DFT results

[PBE+D3(BJ)] Sb4S3Te3 (C2/m), +2% biaxial strain in the (001) plane: ΔE vs. the undeformed cell = 4.139 meV atom⁻¹, avg. in-plane stress (+ = tension) = 1.151 GPa
[HSE06@PBE] TaYBr2Cl6 (P1, no. 1), -0.5% uniaxial strain parallel to [001]: calculated band-gap energy = 2.99 eV
[PBEsol] MgHg5Se3Te3 (P3m1) (remark: doubtful): unit-cell parameter c = 21.82 Å
[PBEsol] Mo2SbS2 (P21/m, no. 11), under biaxial strain of -2% in the (001) plane: electronic density of states near the Fermi level (within about 0.2 eV) = 0.330 states/eV per atom, ΔE vs. the undeformed cell = 9.503 meV atom⁻¹, avg. in-plane stress (+ = tension) = -4.044 GPa
[PET-OMat-S (machine-learned potential)] W4Ti (Fmmm, no. 69), under biaxial strain of -0.8% in the (001) plane: volume = 16.1 Å3/atom
[PBEsol] PdCu4Al4Sn (Cm), +1.5% biaxial strain in the (001) plane: volume = 15.0 Å3/atom
[PBE] ordered Ge0.5Si2.5N4 (I-4, no. 82) (remark: doubtful: it includes the strain energy of another functional's geometry): enthalpy of formation = -0.74 eV atom⁻¹
[r2SCAN] ordered In0.5Al0.5N (P3m1, no. 156): Voigt–Reuss–Hill shear modulus = 77.18 GPa, Young's modulus E in the Hill approximation = 200.8 GPa, second-order elastic constant C11 = 273.8 GPa, second-order elastic constant C12 = 111.3 GPa, second-order elastic constant C13 = 103.6 GPa
[PBEsol] MnRhNiGe (F-43m), on the lattice of MnRhNiSn: mean nearest-neighbour (NN) spacing = 2.643 Å, mean Ge-site bond distance (CN = 8) = 2.643 Å
[Buckingham (force field)] rutile TiO2 (P42/mnm, no. 136), under biaxial strain of +2.25% in the (001) plane: ΔE vs. the undeformed cell = 13.78 meV atom⁻¹, avg. in-plane stress (+ = tension) = 9.370 GPa
[PBE] RuZr3N4 (P-6m2, no. 187): electronic density of states near the Fermi level (within about 0.2 eV) = 0.563 states/eV per atom
[PET-OMat-S (machine-learned potential)] FeIr2Ni (P4/mmm) (remark: not the ground state): second-order elastic constant C44 = 169.3 GPa, Poisson's ratio ν_H in the Hill approximation = 0.275, longitudinal sound velocity v_l (polycrystalline) = 5.007 km/s, polycrystalline transverse sound velocity = 2.788 km/s, Θ_D (elastic) = 393.6 K
[WC] Hf2N2O (Cc) (remark: doubtful: it includes the strain energy of another functional's geometry): enthalpy of formation = -2.21 eV atom⁻¹
[MACE-MPA-0 (machine-learned potential)] Ta3Mo2C5 (Immm), +2% biaxial strain in the (100) plane: volume = 11.2 Å3/atom
[PBE] Ti3BaO6 (P4/mmm, no. 123): net magnetization = 0.17 μ_B/atom
[r2SCAN] MgAl (P4/mmm): Θ_D (elastic) = 504.8 K
[PBEsol] ordered SnS1.5Se0.5, 2D slab (remark: doubtful): electron affinity χ = 5.19 eV
[r2SCAN] fergusonite NbYO4 (C2/c, no. 15): volume = 12.3 Å3/atom [lab value: volume = 12.22 Å³/atom (diffraction)]
[PBE] Sn2GeSiO8 (P3m1): m_e* = 0.36 m0
[PBEsol] MoTiSeS (P3m1, no. 156): electronic density of states near the Fermi level (within about 0.2 eV) = 0.698 states/eV per atom, average v_F = 3.799 10⁵ m/s
[PET-OMAD-S (machine-learned potential)] rutile-type ZnF2, under biaxial strain of +0.8% in the (001) plane: frequency of the lowest Γ-point optical mode (negative values denote imaginary frequencies) = -53.72 1/cm
[PBEsol] rutile GeO2 (P42/mnm), +1% biaxial strain in the (001) plane: calculated band-gap energy = 1.47 eV [lab value: unstrained GeO2 (rutile, P42/mnm): band gap = 4.68 eV (10 K, optical absorption)]
[HSE06] ZrHf3S6Se2 (Pm, no. 6), under biaxial strain of +1.5% in the (001) plane: calculated lowest direct band-gap energy E_dir = 1.483 eV
[PBE+D3(BJ)] GeSi2O6 (C2, no. 5), -2.4% uniaxial strain parallel to [100]: calculated band-gap energy = 4.59 eV
[PBEsol] NiCoFeMn (P4mm, no. 99): net magnetization = 0.89 μ_B/atom [lab value: NiCoFeMn (fcc, Fm-3m): saturation moment per atom = 0.19 μB (as-cast, not at 0 K)]
[SevenNet-0 (machine-learned potential)] Zr2NS (R-3m): Voigt–Reuss–Hill shear modulus = 56.96 GPa, Young's modulus E in the Hill approximation = 152.5 GPa, second-order elastic constant C11 = 238.6 GPa, second-order elastic constant C12 = 102.8 GPa, second-order elastic constant C13 = 123.5 GPa, second-order elastic constant C33 = 244.4 GPa
[r2SCAN+D4] ordered In0.5Ga0.5S (R3m, no. 160), +2% biaxial strain parallel to (0001), zero out-of-plane strain: m_e* = 0.18 m0
[MACE-MPA-0+D3(BJ) (machine-learned potential)] Hf2LaKO6 (P4/mmm, no. 123), at a pressure of 3 GPa (remark: without LO-TO splitting): highest Γ-point phonon frequency = 808 1/cm
[PBE] Al5GaAs6 (P3m1, no. 156) (remark: doubtful): static dielectric constant κ = 12.4
[PBEsol] MgKP (P4/nmm, no. 129), under biaxial strain of -1.5% in the (110) plane: ΔE vs. the undeformed cell = 2.799 meV atom⁻¹, avg. in-plane stress (+ = tension) = -1.223 GPa
[LDA] ordered Ga0.25Al0.75Sb (P-4m2, no. 115), at a pressure of 2 GPa (remark: doubtful): m_e* = 0.14 m0
[LDA] Zn3CaO4 (Amm2, no. 38), under biaxial strain of -1% in the (010) plane: calculated band-gap energy = 1.46 eV